First-principles data

TaSnS2 in P6_3/mmc by revTPSS => density of states within about 0.2 eV of the Fermi level 0.283 states/eV per atom
LaLuO3 in P3m1, biaxially strained by -0.75% in the (0001) plane by PBEsol => lowest optical phonon at the zone centre (negative if imaginary) 100.2 cm⁻¹, mean electronic relative permittivity 4.602
Pb3SSe2 in C2/m, biaxially strained by +1.2% in the (001) plane by r2SCAN => volume 28.8 Å³ per atom
delta-TaN in Fm-3m by PET-OMat-S (machine-learned potential) => volume 10.8 Å³ per atom; vs lab value: TaN (P6/mmm): volume = 11.31 Å³/atom (diffraction)